CrFeCN (P3m1), (0001) in-plane biaxial strain of -0.8% by MACE-MPA-0 (machine-learned potential) (remark: doubtful) → cell volume per atom 9.1 A^3/atom
PbCd2S3 (Cmmm) by DFT (PBEsol) → cell volume per atom 24.2 A^3/atom
Li2ClF (P4/mmm) by PET-MAD-S 1.6 (machine-learned potential) → cell volume per atom 12.9 A^3/atom
fcc copper, pressure: 6 GPa by LAK → cell volume per atom 11.7 A^3/atom; vs expt.: Cu (Fm-3m) at ambient pressure: volume = 11.50 Å³/atom (diffraction)
Mo3ReS8 (Imm2) by GFN1-xTB (tight binding) (remark: doubtful: it relaxed to a cell whose proportions differ from the given one's by over 8%) → cell volume per atom 17.7 A^3/atom
GeSi5C6 (P3m1), at 6 GPa by DFT (PBE) → cell volume per atom 10.5 A^3/atom
RuVO4 (Cmmm) by DFT (PBEsol) → cell volume per atom 9.9 A^3/atom
L11 NiCu (R-3m) by AM05 → cell volume per atom 10.7 A^3/atom
Mn3Ir2Al3 (P-6m2), -2% [0001] uniaxial strain by SevenNet-0 (machine-learned potential) → cell volume per atom 15.3 A^3/atom
CsCl-type LiAg by WC → cell volume per atom 15.0 A^3/atom; vs expt.: volume = 15.90 Å³/atom (diffraction)
ZrWSi2 (Pmmm), pressure: 6 GPa by PET-OMat-S (machine-learned potential) → cell volume per atom 15.7 A^3/atom
Mg3Zn4O7 (R3m), R3m configuration, 14% heteroatomic pairs by DFT (PBEsol) → cell volume per atom 11.9 A^3/atom
Zr3NbC4 (R-3m), -2% biaxial strain in the (0001) plane by DFT (r2SCAN) → cell volume per atom 12.2 A^3/atom
FePd (iron palladium) (R-3m) by SevenNet-0 (machine-learned potential) → cell volume per atom 13.8 A^3/atom
ScAuGe (P63mc) by DFT (r2SCAN) → cell volume per atom 18.7 A^3/atom; vs expt.: volume = 18.34 Å³/atom (diffraction)
B1 lead monotelluride, +2.4% [001] uniaxial strain by DFT (PBE) → cell volume per atom 36.4 A^3/atom; vs expt.: unstrained PbTe (Fm-3m): volume = 33.60 Å³/atom (diffraction)
ScAlP2 (P3m1) by DFT (PBE) → cell volume per atom 23.5 A^3/atom
PbGeMoO6 (P312) by rVV10 → cell volume per atom 13.9 A^3/atom
HfNb3S4O4 (Cmmm) by MACE-MPA-0 (machine-learned potential) → cell volume per atom 16.2 A^3/atom
NbMoN2 (P-3m1), (10-10) in-plane biaxial strain of +2.4% by DFT (PBE) → cell volume per atom 10.8 A^3/atom
Pt2PdNiGe4 (Pm), pressure: 1.5 GPa by DFT (PBE) → cell volume per atom 15.8 A^3/atom
Cs3CuO (P63/mmc), +1% uniaxial strain along [1-100] by AM05 → cell volume per atom 41.2 A^3/atom
Co3PdCu2 (P3m1) by MACE-MPA-0 (machine-learned potential) → cell volume per atom 12.2 A^3/atom
B2 PtMn (Pm-3m) by DFT (PBEsol) (remark: not the ground state) → cell volume per atom 14.6 A^3/atom; vs expt.: PtMn (P4/mmm): volume = 13.79 Å³/atom (diffraction)